Simulation summary

compound, space group, case, functional, remark, result, experiment
Ge5C, P21, -, r²SCAN, -, shortest center-to-vertex distance in the C coordination polyhedron 2.023 angstrom; maximum first-shell bond length around carbon 2.093 angstrom, -
La2CuSi, Fm-3m, -, HSE, -, "near-Fermi-level density of states (DOS, window half-width ≈ 0.2 eV) 0.611 states/eV per atom; ⟨v_F⟩ 3.279 10⁵ m/s", -
α-cristobalite SiO2, P41212, -1% biaxial strain in the (110) plane, PET-MAD-S 1.6 (machine-learned potential), -, mean atomic volume 14.1 Å^3/atom, "unstrained SiO2 (P41212): volume 14.11 Å³/atom (10 K, diffraction)"
trigonal W3Mo3Al2C4, P3m1, -, GGA-PBEsol, without LO-TO splitting, ω_max(Γ) 667 cm^-1, -
CdAlBiS, R3m, -, MACE-MPA-0+D3(BJ) (machine-learned potential), -, mean atomic volume 28.1 Å^3/atom, -
Ta3Rh5, Amm2, on the lattice of Mo3Rh5, HSE, "doubtful: the average over energy may be far from the value at the Fermi level itself, and can even change the other way", "near-Fermi-level density of states (DOS, window half-width ≈ 0.2 eV) 0.509 states/eV per atom", -
Ba4N2BrI, R-3m, -, BEEF-vdW, -, electron band mass 0.62 m_0, -
tetragonal TaSiSb, P4/nmm, -, MACE-MPA-0 (machine-learned potential), -, enthalpy of formation -0.28 eV/atom, -
trigonal InGa5P6, P31m, -, GGA-PBEsol, -, min. optical phonon freq. at Γ (imag. as negative) 68.34 cm^-1, -
rhombohedral LuSc3GaN5, R3m, -, PET-OMat-S (machine-learned potential), -, min. optical phonon freq. at Γ (imag. as negative) 74.17 cm^-1; average lattice thermal conductivity at room temperature 5.505 W/m-K; phonon thermal conductivity perpendicular to the c-axis at room temperature 6.764 W/m-K; c-axis κ_lat at room temperature 2.987 W/m-K; isotropic average of the lattice thermal conductivity tensor at room temperature in the absence of isotopic disorder 5.516 W/m-K, -
tetragonal MgLaGe2, P4/mmm, at the lattice parameters of MgLaSn2, SCAN, -, computed energy band gap 0.00 eV, -
hexagonal SnReS2Se2, P-6m2, -, r2SCAN+rVV10, -, ρ 6.747 g/cm³; average nearest-neighbor distance ⟨d_NN⟩ 2.557 angstrom; lattice parameter along the a axis 3.493 angstrom; lattice parameter c 12.28 angstrom; average of the 6 shortest interatomic distances from the Re site 2.526 angstrom, -
Ru6AlSi, P4/mmm, -, optB88-vdW, -, enthalpy of formation 0.06 eV/atom, -
rhombohedral GaAl3N4, R3m, -2% equibiaxial strain in (0001), RS-DDH, -, computed energy band gap 4.62 eV, "Al0.75Ga0.25N (alloy, wurtzite, P63mc): band gap 5.25 eV (film, 300 K, deep-UV photoluminescence)"
In2Ga5P6Sb, R3m, -, r²SCAN, -, electron band mass 0.12 m_0, -
tetragonal Cd4SSeTe2, I-42m, at the lattice parameters of Hg4SSeTe2, r²SCAN, -, average nearest-neighbor distance ⟨d_NN⟩ 2.668 angstrom; average of the 4 shortest interatomic distances from the Cd site 2.738 angstrom, -
cubic Co3NiSi8, Pm-3m, +4.5% equibiaxial strain in (110), HISS, -, computed energy band gap 0.00 eV, -
cubic Ba2SrNa, F-43m, at the lattice parameters of Ba2SrCa, AM05+SOC, -, computed energy band gap 0.00 eV, -
hexagonal Zr4B2TeSe, P-6m2, -, MACE-MPA-0 (machine-learned potential), without LO-TO splitting, ω_max(Γ) 417 cm^-1, -
BeZn4S4Se, Imm2, -, optPBE-vdW, -, enthalpy of formation -0.92 eV/atom, -
tetragonal dibarium germanate, I4/mmm, under uniaxial strain of +2% in the [001] direction, GGA-PBEsol, -, mean atomic volume 14.7 Å^3/atom, -
rhombohedral NaRb2TlCl6, R-3, -, evGW@r2SCAN, -, computed minimum direct band gap 5.432 eV, -
rhombohedral Hf2Ti3Ir, R-3m, -, LDA (VWN), -, computed energy band gap 0.00 eV, -
rhombohedral CaIrGaAl, R3m, -, PET-OMAD-S (machine-learned potential), -, polycrystalline shear modulus in the Voigt-Reuss-Hill approximation 28.38 GPa; Young's modulus E in the Hill approximation 74.04 GPa; C11 157.8 GPa; C12 87.68 GPa; C13 24.85 GPa; C33 65.15 GPa, -